Simulation summary

We ran HSE06@PBE on the tin(IV) sulfide(110) surface (I-42d) (10.2 Å thick film) and found that its E_vac − E_CBM is 4.6 eV. Experimentally, SnS2 (P-3m1) has an electron affinity of 4.2 eV. When the (001) surface of KFeSe2 (C2/c) (7.8 Å film) is calculated with DFT-PBE (remark: not the ground state; doubtful), the D(E) averaged from about 0.2 eV below to about 0.2 eV above EF is 0.507 states/eV per atom. When the (11-20) surface of Mg2PCl (P-6m2) (6.7 Å film) is calculated with DFT (r2SCAN), the specific surface energy is 0.4 J/m². When the L11 CuPt(10-10) surface (4.7 Å thick film) is calculated with PET-MAD-S 1.6 (machine-learned potential), the specific surface energy is 2.1 J/m². When the (11-20) surface of TaSi2C2Sn (P3m1) (6.2 Å film) is calculated with DFT-PBE, the mean nearest-neighbour distance is 2.008 Å, the separation of the film's two opposite outermost atomic planes is 5.213 Å and the minimum distance between any two atoms is 1.785 Å. When the InGaAsSb(11-20) surface (R3m) (8.6 Å thick film) is calculated with DFT-PBEsol, the mean nearest-neighbour distance is 2.538 Å, the separation of the film's two opposite outermost atomic planes is 7.106 Å and the minimum distance between any two atoms is 2.422 Å. We ran rVV10 on a two-dimensional (2D) nanosheet of niobium diselenide (P63/mmc) (layer count 4) and found that its E_vac − EF is 5.7 eV. Experiment gives NbSe2 (P63/mmc) a work function of 5.9 eV. We ran MACE-MPA-0 (machine-learned potential) on SnMg4SiO8 (F-43m) and found that its Hill shear modulus is 80.67 GPa, its Hill Young's modulus EH is 206.8 GPa, its maximum zone-centre vibrational frequency of the computational cell is 755.0 cm-1 and its ΔE_mix vs. Fd-3m Mg2SiO4 and Fd-3m Mg2SnO4 is 21.63 meV/atom. We ran HSE06@PBE on the (100) surface of AlGaN2 (Pca21) (5.5 Å film) and found that its E_vac − E_VBM is 6.5 eV. When Al3GaP4 (P-43m) is calculated with DFT-PBEsol, the volume per atom is 20 Å³/atom. We ran DFT-PBEsol on ordered In0.8Al0.2Sb (Cm) (remark: without LO-TO splitting) and found that its highest optical phonon frequency at Γ is 294 cm-1. We ran DFT-PBE on the ZnMnTe2(10-10) surface (P-3m1) (14.2 Å thick film) and found that its E_vac − EF is 4.8 eV. We ran optB88-vdW on the (100) surface of RuCoSi2 (P21) (4.6 Å film) and found that its net spin moment is 0.0 Bohr magnetons per atom. When In3AsSb2 (Imm2) is calculated with DFT-PBEsol, the length of lattice vector a is 4.515 Å, the cell parameter along the b axis is 13.54 Å and the c-axis length is 6.364 Å. When HgNaLi2 (Fm-3m) is calculated with AM05, the calculated band gap is 0.0 eV. We ran DFT-PBE on a neutral S vacancy (site 5 of 6) in WMo2S6 (Cm) (27-atom cell) and found that its calculated largest gap near EF is 0.374 eV and its calculated energy gap between occupied and unoccupied states is 0.294 eV. When TiMo4 (I4/m) is calculated with DFT-PBE, the length of lattice vector a is 7.067 Å, the c-axis length is 3.152 Å, the density ρ is 9.107 g/cm³, the mean nearest-neighbour distance is 2.727 Å and the minimum distance between any two atoms is 2.720 Å. When the SnNaN(11-20) surface (P63mc) (10.0 Å thick film) is calculated with DFT (LDA) (remark: doubtful: it includes the strain energy of another functional's geometry), the specific surface energy is 0.9 J/m². When neutral Va_O (site 2 of 2) in Cu2YBaO5 (P4/mmm) (periodic cell with 36 atoms) is calculated with DFT-PBE, the average outward breathing displacement of the defect's nearest neighbours is 0.187 Å and the largest atomic shift in the host crystal is 0.187 Å. When the Ge5SSeTe3(010) surface (Cm) (6.2 Å thick film) is calculated with DFT-PBE, the specific surface energy is 0.3 J/m². When IrRhO4 (Pmn21) is calculated with DFT (r2SCAN), the D(E) averaged from about 0.4 eV below to about 0.4 eV above EF is 0.496 states/eV per atom. We ran rev-vdW-DF2 on a neutral S vacancy (site 4 of 6) in TaWMoS6 (Cm) (27-atom cell, from the pure elements) and found that its defect formation enthalpy ΔHf is 3.3 eV. We ran DFT (LDA) on ordered GaP0.2Sb0.8 (R3m) and found that its D(E) averaged from about 0.4 eV below to about 0.4 eV above EF is 0.052 states/eV per atom. When BST50 (Fm-3m) is calculated with DFT-PBE, the volume per atom is 13 Å³/atom.